{"compound": "EuRh2P2", "space_group": "I4/mmm", "method": "DFT (r2SCAN)", "shear modulus [GPa]": 36, "modulus of elasticity in tension [GPa]": 94}
{"compound": "CsAgF4", "space_group": "I4/mcm", "method": "r²SCANh", "formation energy [eV per atom]": -1.89}
{"compound": "HfFe4P12", "space_group": "Im-3", "method": "DFT (r2SCAN)", "incompressibility [GPa]": 172}
{"compound": "Na3Li4Cu2Cl11", "space_group": "P-1", "system": "compare: mixture", "method": "DFT (LDA)", "LDA equilibrium volume [Å^3/atom]": 19.69, "formation energy in the local density approximation [eV per atom]": -1.560, "largest atomic magnetic moment in the local density approximation [Bohr magnetons]": 0.42}
{"compound": "KTaI6", "space_group": "F-43m", "method": "DFT (r2SCAN)", "calculated energy band gap [eV]": 1.13}
{"compound": "Rb5I3BrCl", "space_group": "Imm2", "method": "hybrid DFT (HSE06)", "calculated energy band gap [eV]": 4.87}
{"compound": "TiAu4", "space_group": "I4/m", "method": "DFT (PBE)", "calculated energy band gap [eV]": 0.00}
{"compound": "Sn2SeS", "space_group": "Pmn21", "method": "r²SCAN+rVV10", "crystal density [g/cm3]": 5.59, "cohesive energy [eV per atom]": 3.67}
{"compound": "OsSBr7", "space_group": "Cm", "method": "r²SCAN+rVV10", "formation energy [eV per atom]": -0.12}
{"compound": "Na3Sn5", "space_group": "I4/mmm", "method": "DFT (r2SCAN)", "magnetization M [μ_B/atom]": 0.00}
{"compound": "YRhPtSi", "space_group": "Cmcm", "method": "r²SCAN, from the Fermi surface", "average plasma frequency [eV]": 3.76}
{"compound": "LuPd2Al", "space_group": "Pnma", "method": "DFT (r2SCAN)", "formation energy [eV per atom]": -0.93}
{"compound": "NaIn2AlF6", "space_group": "Fm-3m", "method": "DFT (PBE)", "formation energy [eV per atom]": -2.64}
{"compound": "KCr2OF5", "space_group": "P4/mmm", "method": "PBE+U", "atomic volume [Å^3/atom]": 13.5}
{"compound": "TlInTe2", "space_group": "P42/mmc", "method": "DFT (PBE)", "atomic volume [Å^3/atom]": 36.4, "experiment": "TlInTe2 (I4/mcm): volume 32.28 Å³/atom (diffraction)"}
{"compound": "RbCuCl2F", "space_group": "C2/c", "method": "hybrid DFT (HSE06)", "calculated minimum direct band gap [eV]": 3.31}
{"compound": "elpasolite K2NaScF6", "space_group": "Fm-3m", "method": "hybrid DFT (HSE06)", "calculated minimum direct band gap [eV]": 9.29}
{"compound": "MnVF6", "space_group": "R-3", "method": "r²SCANh", "atomic volume [Å^3/atom]": 13.2}
{"compound": "CdSeO4·H2O", "space_group": "P21/c", "method": "DFT (r2SCAN)", "formation energy [eV per atom]": -1.03, "experiment": "CdSeO4(H2O)1 (phase not stated): formation enthalpy -225.2 kcal/mol (298 K)"}
{"compound": "Ba(OH)2", "space_group": "Pnma", "method": "DFT (r2SCAN)", "crystal density [g/cm3]": 4.07, "decomposition energy ΔE_d (compound minus competing phases) [meV atom⁻¹]": 15, "cohesive energy [eV per atom]": 4.40, "experiment": "Ba(OH)2 (phase not stated): density 4.5 g/cm³ (powder, relative density)"}
{"compound": "LiLuO2", "space_group": "I41/amd", "method": "r²SCAN+rVV10", "magnetization M [μ_B/atom]": 0.00}
{"compound": "SrCaSn", "space_group": "Pnma", "method": "DFT (PBE)", "atomic volume [Å^3/atom]": 35.4, "experiment": "volume 35.12 Å³/atom (diffraction)"}
{"compound": "zinc-blende ZnS", "space_group": "F-43m", "method": "DFT (r2SCAN)", "crystal density [g/cm3]": 4.13, "decomposition energy ΔE_d (compound minus competing phases) [meV atom⁻¹]": -599, "cohesive energy [eV per atom]": 3.19, "experiment": "density 4.09 g/cm³ (β, 300 K), cohesive energy 609 kJ/mol (zinc blende)"}
{"compound": "demicheleite-(Br) (BiSBr)", "space_group": "Pnma", "method": "hybrid DFT (HSE06)", "calculated minimum direct band gap [eV]": 2.83, "experiment": "BiSBr (Pnma): smallest direct gap 2.03 eV (film, photothermal deflection spectroscopy)"}